When ordered MoTe₀.₇₅S₁.₂₅ in Cm (biaxial ε∥ = -0.5%, (100) plane) is calculated with PBE+D3(BJ), the unit cell dimension a is 26.38 Å, the unit-cell parameter b is 3.258 Å, the lattice parameter c is 5.582 Å, the D_calc is 6.504 g cm⁻³, the mean nearest-neighbour distance is 2.471 Å and the shortest Mo–neighbor distance in the first coordination shell is 2.381 Å.
We ran PBEsol on AlInO₃ in Pm3̄m (pressurized to 4 GPa) and found that its unit cell dimension a is 3.654 Å, its D_calc is 6.462 g cm⁻³, its mean nearest-neighbour distance is 1.978 Å, its shortest O–neighbor distance in the first coordination shell is 1.827 Å, its maximum first-shell bond length around oxygen is 1.827 Å and its relative volume change is -1.926 %.
We ran PBEsol on NiCu3 in Cmmm and found that its unit cell dimension a is 2.642 Å, its unit-cell parameter b is 4.098 Å, its lattice parameter c is 8.209 Å, its D_calc is 9.316 g cm⁻³ and its mean nearest-neighbour distance is 2.423 Å.
When CdZnSe2 in P3m1 (at 6 GPa) is calculated with PBEsol, the unit cell dimension a is 3.990 Å, the lattice parameter c is 6.683 Å, the D_calc is 6.051 g cm⁻³, the mean nearest-neighbour distance is 2.423 Å, the shortest Se–neighbor distance in the first coordination shell is 2.373 Å and the maximum first-shell bond length around selenium is 2.543 Å.
We ran PBE on NbO₆Pb₂Zr in P4/mmm (biaxial ε∥ = +1%, (001) plane) and found that its unit cell dimension a is 4.177 Å, its lattice parameter c is 8.222 Å, its D_calc is 8.038 g cm⁻³, its mean nearest-neighbour distance is 2.230 Å, its shortest Pb–neighbor distance in the first coordination shell is 2.929 Å and its maximum first-shell bond length around lead is 2.954 Å.
We ran PBEsol on CCrNW in I4̄m2 (pressurized to 2 GPa) and found that its unit cell dimension a is 4.202 Å, its lattice parameter c is 8.446 Å, its D_calc is 11.66 g cm⁻³, its mean nearest-neighbour distance is 2.060 Å, its shortest C–neighbor distance in the first coordination shell is 2.046 Å and its maximum first-shell bond length around carbon is 2.177 Å.
We ran PBE on Mn3Co2Ni in P4/mmm (-0.8% biaxial strain in the (001) plane) and found that its unit cell dimension a is 2.860 Å, its lattice parameter c is 8.691 Å, its D_calc is 7.973 g cm⁻³, its mean nearest-neighbour distance is 2.481 Å, its shortest Ni–neighbor distance in the first coordination shell is 2.512 Å and its maximum first-shell bond length around nickel is 2.512 Å.
When Ba₆O₁₂V₂Zn in C2/m is calculated with PBE+U, the unit cell dimension a is 17.37 Å, the unit-cell parameter b is 5.772 Å, the lattice parameter c is 7.173 Å and the lattice angle β of the conventional cell is 113.8 deg.
When Ga₂Ge₂Te₅ in P3̄m1 (biaxial ε∥ = +1.5%, (0001) plane) is calculated with rev-vdW-DF2, the unit cell dimension a is 4.183 Å, the lattice parameter c is 16.30 Å, the D_calc is 6.201 g cm⁻³, the mean nearest-neighbour distance is 2.859 Å, the shortest Ge–neighbor distance in the first coordination shell is 2.918 Å and the maximum first-shell bond length around germanium is 2.986 Å.
When CrLi₂O₃ in Cc is calculated with PBE, the unit cell dimension a is 5.179 Å, the unit-cell parameter b is 8.445 Å, the lattice parameter c is 5.002 Å, the D_calc is 3.764 g cm⁻³, the mean nearest-neighbour distance is 1.955 Å and the lattice angle β of the conventional cell is 113.3 deg.
When ordered Ta₀.₅Nb₀.₅C in P6̄ (biaxial ε∥ = +0.8%, (0001) plane) is calculated with r2SCAN, the unit cell dimension a is 5.348 Å, the lattice parameter c is 5.961 Å, the D_calc is 10.05 g cm⁻³, the mean nearest-neighbour distance is 2.172 Å, the shortest Ta–neighbor distance in the first coordination shell is 2.195 Å and the maximum first-shell bond length around tantalum is 2.220 Å.
When MoS₃SeTa in P3m1 is calculated with PBE+D3(BJ), the unit cell dimension a is 3.257 Å, the lattice parameter c is 12.20 Å, the D_calc is 6.696 g cm⁻³ and the mean nearest-neighbour distance is 2.455 Å.
When CsLiH4SO5 in Cm (-3% biaxial strain in the (001) plane) is calculated with PBE, the unit cell dimension a is 11.78 Å, the unit-cell parameter b is 5.576 Å, the lattice parameter c is 4.908 Å, the D_calc is 2.752 g cm⁻³, the mean nearest-neighbour distance is 1.429 Å and the shortest Li–neighbor distance in the first coordination shell is 1.940 Å. When CsLiH4SO5 (Cm) is measured, a = 11.927, b = 5.67, c = 4.828 Å (diffraction structure determination, on the paper's own axes).
We ran PBE on CdMgO₆Zn₄ in P3m1 and found that its unit cell dimension a is 3.329 Å, its lattice parameter c is 16.24 Å, its D_calc is 5.265 g cm⁻³ and its mean nearest-neighbour distance is 2.009 Å.
When MoSSe in P3̄m1 is calculated with PBE+D3(BJ), the unit cell dimension a is 3.211 Å, the lattice parameter c is 12.40 Å, the D_calc is 6.212 g cm⁻³ and the mean nearest-neighbour distance is 2.444 Å.
We ran PBE on Co₄HfNbSi₄ in Cmmm (biaxial ε∥ = +2.4%, (010) plane) and found that its unit cell dimension a is 5.335 Å, its unit-cell parameter b is 9.527 Å, its lattice parameter c is 5.337 Å, its D_calc is 7.585 g cm⁻³, its mean nearest-neighbour distance is 2.379 Å and its shortest Hf–neighbor distance in the first coordination shell is 2.908 Å.